How well do first-principles methods describe Pr3Sn (Pm-3m)?

Volume
- calculated, r²SCAN: 31.09 Å³/atom
- lab: 31.06 Å³/atom (diffraction)